DFT results

According to DFT-r2SCAN, the (100) facet of GeHfMo (Pnma) (film thickness 10.4 Å) has a specific surface energy of 2.86 J/m2.
According to DFT-HSE06, the (100) surface of Zr2Rh2In (P4/mbm) (11.2 Å film) has a workfunction of 3.54 eV.
At the DFT-PBEsol level, substitutional platinum on the zinc site in OZn (F-43m) (on 1 of 16 sublattice sites) (remark: doubtful) shows a net spin magnetisation per cell of 2.031 μB.
At the DFT-r2SCAN level, substitutional silicon on the germanium site in FeGeMn2N (I4/mcm) (on 1 of 8 sublattice sites) (remark: doubtful: it relaxed to a cell whose proportions differ from the given one's by over 8%) shows a substitutional energy of 0.03 eV.
According to DFT-HSE06, the (11-20) surface of Fe2CoNi3 (P-3m1) (4.9 Å film) (remark: doubtful: the cells may be in different spin or electronic states, so their differences needn't come from the stated change) has a workfunction of 3.90 eV.
At the DFT-HSE06 level, the (100) facet of NbPd4 (I4/m) (film thickness 9.4 Å) (remark: doubtful: it includes the strain energy of another functional's geometry) shows a specific surface energy of 1.94 J/m2.
According to DFT-r2SCAN, Ru2Pd2SbAs (P-4m2) has a transverse sound velocity vt of the polycrystalline aggregate of 2.394 km/s and an elastic Debye temperature θD of 310.7 K.
At the DFT-PBEsol level, the (110) surface of CsYHgSe3 (Cmcm) (4.1 Å film) shows a specific surface energy of 0.47 J/m2.
According to DFT-PBEsol, substitutional molybdenum on the tungsten site in V3W (P4/mmm) (on 1 of 8 sublattice sites) has a density of states within about 0.4 eV of the Fermi energy of 1.313 states/eV per atom.
According to DFT-r2SCAN, the (11-20) facet of Ag2Ca4GaIn (R-3m) (film thickness 5.2 Å) (remark: doubtful) has a density of states within about 0.2 eV of the Fermi energy of 0.599 states/eV per atom.
According to PET-MAD-S 1.6+D3(BJ) (machine-learned potential), the (001) facet of monoclinic Cl3CsSn (P21/c) (film thickness 7.7 Å) has a specific surface energy of 0.14 J/m2.
At the r2SCAN+rVV10 level, the (10-10) facet of CrV5 (P63/mmc) (film thickness 8.5 Å) shows a computed bandgap of 0.00 eV.
At the DFT-r2SCAN level, the (010) surface of BaSr5O6 (C2/m) (5.5 Å film) shows a computed bandgap of 1.24 eV.
According to HSE12s, a neutral copper vacancy in CuRh2 (P-3m1) (simulation box of 27 atoms) has a density of states within about 0.4 eV of the Fermi energy of 0.840 states/eV per atom.
According to DFT-PBEsol, Cu2PtRh (R3m) has a density of states within about 0.2 eV of the Fermi energy of 1.142 states/eV per atom, an average Fermi velocity of 2.844 10⁵ m/s, a Voigt–Reuss–Hill shear modulus of 85.38 GPa, a Young's modulus (Voigt–Reuss–Hill average) of 227.5 GPa, an elastic stiffness c11 of 392.5 GPa and an elastic stiffness c12 of 175.3 GPa.
At the DFT-PBEsol level, a neutral scandium vacancy (site 2 of 2) in MgN4Sc2Sn (Pmm2) (32-atom supercell, elemental reference states) shows an E_f of 9.98 eV.
According to SG4, C8N12Nb4SnZr15 (Cm) has a density of states within about 0.4 eV of the Fermi energy of 0.278 states/eV per atom.
At the DFT-r2SCAN level, the (010) surface of Rh4NiZn (C2/m) (15.7 Å film) shows a specific surface energy of 2.60 J/m2.
At the AM05 level, the (100) facet of PbS5Sn4 (I4) (film thickness 18.3 Å) shows an IP of 4.44 eV.
According to DFT (LDA), Ag3BaY2 (P4/mmm) has a density of states within about 0.2 eV of the Fermi energy of 0.753 states/eV per atom.
According to r2SCAN-L, the (11-20) facet of Ge4S2Se3Sn (R3m) (film thickness 7.8 Å) (remark: doubtful: the cells may differ in a second way, such as a distortion that only some of them made, so their differences needn't come from the stated change) has an IP of 4.88 eV.
According to sX-LDA, the (010) facet of HgMgS2 (Cm) (film thickness 10.3 Å) has a computed lowest direct band-gap energy E_dir of 2.320 eV.
According to r2SCAN+D3(BJ)-ATM, substitutional sulfur on the selenium site (3-fold site) in a sheet of HfSe3 (on 1 of 48 sublattice sites) has an electron affinity (EA) of 4.78 eV.
According to SevenNet-l3i5 (machine-learned potential), CaPtPdGa5 (Imm2) has a K0 of 70 GPa.
According to DFT-HSE06, substitutional tellurium on the sulfur site in chalcopyrite CuGaS2 (I-42d) (on 1 of 16 sublattice sites) has a computed maximum gap around the Fermi energy of 2.013 eV and a computed gap between the highest occupied and lowest unoccupied levels of 2.013 eV. Experiment gives undoped CuGaS2 (chalcopyrite, I-42d) a band gap of 2.4 eV.
According to r2SCAN+D3(BJ)-ATM, the (100) facet of Br2Li4O (I4/mmm) (film thickness 5.8 Å) has an IP of 5.89 eV.
At the DFT-r2SCAN level, CuFe4NiPt3 (Cm) (remark: doubtful: it includes the strain energy of another functional's geometry) shows a ΔHf of -0.20 eV atom⁻¹.
At the DFT-HSE06 level, the (100) surface of NaAg2AsO4 (I-42m) (9.9 Å film) shows a specific surface energy of 0.62 J/m2.
At the DFT-r2SCAN level, substitutional iridium on the palladium site in MgNiO4Pd (Imma) (on 1 of 4 sublattice sites) (remark: doubtful) shows a substitutional energy of -0.75 eV.
According to DFT-PBEsol, the (110) surface of In2SnSe (I-42d) (4.5 Å film) has an electron affinity (EA) of 3.74 eV.
According to DFT-r2SCAN, a neutral tungsten-on-tellurium antisite defect (site 3 of 4) in Nb2Se2Te4W (P3m1) (simulation box of 36 atoms) has a density of states within about 0.4 eV of the Fermi energy of 0.450 states/eV per atom.
According to HSE12s, the (311) facet of Mg2Si (Fm-3m) (film thickness 5.7 Å) (remark: doubtful: it includes the strain energy of another functional's geometry) has a specific surface energy of 1.27 J/m2.